DFT results

Within PET-OMat-S (machine-learned potential), cubic CoGe is found to have a formation energy from the elements of -0.21 eV atom⁻¹. Within PBEsol, Fe₇Ni (No. 47) is found to have a formation energy from the elements of 0.03 eV atom⁻¹. PbZn₄S₅ (No. 139) was studied in vdW-DF, where its formation energy from the elements equals -0.63 eV atom⁻¹. ordered Cd₀.₅Zn₀.₅Te (No. 156) was studied in PBEsol, where its formation energy from the elements equals -0.37 eV atom⁻¹. Within LDA, Hf₅Sb₄ (No. 193) (remark: doubtful: it includes the strain energy of another functional's geometry) is found to have a formation energy from the elements of -0.53 eV atom⁻¹. Mg₄HgS₂Te₃ (No. 8) was studied in r2SCAN, where its formation energy from the elements equals -1.03 eV atom⁻¹. Sc4SnTe4 (C2/m) was studied in r2SCAN, where its formation energy from the elements equals -1.28 eV atom⁻¹. PbZnSSe (P63mc) was studied in r2SCAN, where its formation energy from the elements equals -0.62 eV atom⁻¹. CoCu₃Al (No. 107) was studied in SevenNet-l3i5 (machine-learned potential) (remark: doubtful: it relaxed to a cell whose proportions differ from the given one's by over 8%), where its formation energy from the elements equals 0.00 eV atom⁻¹. Pb₃ZnS₃Se (No. 160) was studied in PET-OMAD-S (machine-learned potential), where its formation energy from the elements equals -0.50 eV atom⁻¹. Si3Ge5 (P-43m) was studied in LDA, where its formation energy from the elements equals 0.02 eV atom⁻¹. Zr₂Co₂Ag (No. 127) was studied in PBEsol, where its formation energy from the elements equals -0.27 eV atom⁻¹. Within vdW-DF-cx, Ta2W3N5 (Amm2) (remark: doubtful: it includes the strain energy of another functional's geometry) is found to have a formation energy from the elements of -0.93 eV atom⁻¹. Ca₃Y₂MoO₉ (No. 164) was studied in revTPSS (remark: doubtful: it includes the strain energy of another functional's geometry), where its formation energy from the elements equals -2.75 eV atom⁻¹. KSc2NbO6 (R3) was studied in r2SCAN, where its formation energy from the elements equals -3.26 eV atom⁻¹. Within MS1, Cd₃PbTe₄ (No. 221) is found to have a formation energy from the elements of -0.27 eV atom⁻¹. Within r²SCAN+D3(BJ), BiSeI (No. 11) is found to have a formation energy from the elements of -0.61 eV atom⁻¹. In experiments on BiSeI (Pnma), the formation enthalpy is -102.4 kJ/mol (powder, 298 K, EMF with an ionic-liquid electrolyte). FePt₄PdP (No. 123) was studied in SevenNet-0 (machine-learned potential), where its formation energy from the elements equals -0.26 eV atom⁻¹. Within PET-OMat-S (machine-learned potential), Nb2W5 (R-3m) is found to have a formation energy from the elements of -0.04 eV atom⁻¹. Within PBEsol, GeSn₃S₇Se (No. 160) is found to have a formation energy from the elements of -0.36 eV atom⁻¹. Within rVV10, C₁₀H₉BrN₂O (No. 2) is found to have a formation energy from the elements of -0.16 eV atom⁻¹. LiYbMn₂P₂ (No. 164) was studied in LDA (remark: not the ground state; doubtful: differences from other cells or methods may come from unequal k-meshes, smearings or other settings), where its formation energy from the elements equals -0.86 eV atom⁻¹. Sn₄S₆SeTe (No. 156) was studied in vdW-DF-cx (remark: doubtful: it includes the strain energy of another functional's geometry), where its formation energy from the elements equals -0.53 eV atom⁻¹. La₂PdGa₃ (No. 69) was studied in r2SCAN, where its formation energy from the elements equals -0.83 eV atom⁻¹.